trigonal Na6S5O in P3, uniaxially strained by +2% along [1-100] | WC | volume 22.0 Å³ per atom
rhombohedral LiAgCl2 in R-3m, uniaxially strained by +1.6% along [1-100] | PBEsol | lattice constant a 3.760 Å | lattice constant c 18.35 Å | density 4.161 g/cm³ | mean distance to the nearest neighbour 2.600 Å | shortest distance from Ag to its first shell of neighbours 2.709 Å | longest distance from Ag to its first shell of neighbours 2.723 Å
TiMn2 Laves phase | PBE | calculated band gap 0.00 eV
GeSi3O8 in C2, +2% biaxial strain in the (001) plane | PBEsol | longest distance from O to its first shell of neighbours 1.762 Å | strain normal to the (001) plane 0.151 %
orthorhombic Zr3HfO8 in Pmm2 | PBEsol | volume 11.0 Å³ per atom
zinc-blende CdTe in F-43m, -0.5% uniaxial strain along [001] | PET-OMAD-S (machine-learned potential) | volume 34.2 Å³ per atom [expt.: unstrained CdTe (F-43m): volume 34.01 Å³/atom (diffraction)]
GeBiSbTe4 in R3m, +1.6% uniaxial strain along [1-100] | rev-vdW-DF2 | mean transverse strain -0.543 %
In3P2Sb in Imm2 | PBE (remark: doubtful: it includes the strain energy of another functional's geometry) | energy of formation -0.17 eV per atom
monoclinic MnBiS2Cl in C2/m, biaxially strained by +3% in the (001) plane, cell otherwise fixed | PBEsol | hole mass (harmonic mean over directions) 0.574 m_e | largest spin moment on one atom 4.280 μB | energy relative to the unstrained cell 11.90 meV/atom | mean in-plane stress, positive in tension 2.992 GPa
trigonal CSi2 in P3m1 | PBE | density 2.909 g/cm³ | mean distance to the nearest neighbour 1.974 Å | lattice constant a 3.228 Å | lattice constant c 8.628 Å | mean distance from the C site to its 4 nearest neighbours 1.943 Å
ZrNbMn in Imma, -0.8% uniaxial strain along [001] | PBE | volume 17.3 Å³ per atom
hexagonal Pd2TeSe in P-6m2 | PBEsol (remark: doubtful) | energy of formation -0.02 eV per atom
tetragonal V2Al in P42/mnm, biaxially strained by -1.2% in the (001) plane | PET-OMat-S (machine-learned potential) | volume 13.9 Å³ per atom
trigonal HfSSe in P3m1 | PBE+D3(BJ) | lattice constant a 3.661 Å | lattice constant c 5.934 Å | density 6.979 g/cm³ | mean distance to the nearest neighbour 2.583 Å
rhombohedral SrSc2SnO6 in R32 | LDA (remark: doubtful) | hole mass (harmonic mean over directions) 0.762 m_e
tetragonal ScZn4 in I4/mmm | PET-MAD-S 1.6 (machine-learned potential) | energy of formation -0.25 eV per atom
InGaZnO4 in R3m, +2.4% biaxial strain in the (0001) plane, other dimensions held | HSE06 | calculated band gap 2.60 eV [expt.: unstrained InGaZnO4 (R-3m): band gap 3.27 eV (powder, optical gap)]
Ba2SnTiO6 in P4/mmm, -3% biaxial strain in the (001) plane | rigid-ion Morse (force field) | volume 13.0 Å³ per atom
monoclinic YNbO4 (yttrium orthoniobate) in P21/c, biaxially strained by -1.2% in the (001) plane | r2SCAN | volume 12.9 Å³ per atom [expt.: unstrained YNbO4 (C2/c): volume 12.36 Å³/atom (diffraction)]
cubic LiMgIn2 in F-43m | optB88-vdW | density of states within about 0.2 eV of the Fermi level 0.510 states/eV per atom | mean Fermi velocity 9.308 10⁵ m/s
orthorhombic Ge7Si in Amm2, under +2.25% shear between [001] and [100] | Tersoff (force field) | energy relative to the unstrained cell 2.375 meV/atom | shear stress 1.516 GPa
orthorhombic AlBN2 in Pmma | PET-OMat-S (machine-learned potential) (remark: doubtful: it includes the strain energy of another functional's geometry) | energy of formation -0.85 eV per atom
monoclinic CoNiSi2 in P21, uniaxially strained by +1% along [001] | MACE-MPA-0 (machine-learned potential) | energy relative to the unstrained cell 0.769 meV/atom | uniaxial stress, positive in tension 2.222 GPa
InGaSe3, isolated sheet | PBEsol (remark: doubtful) | ionization potential 6.09 eV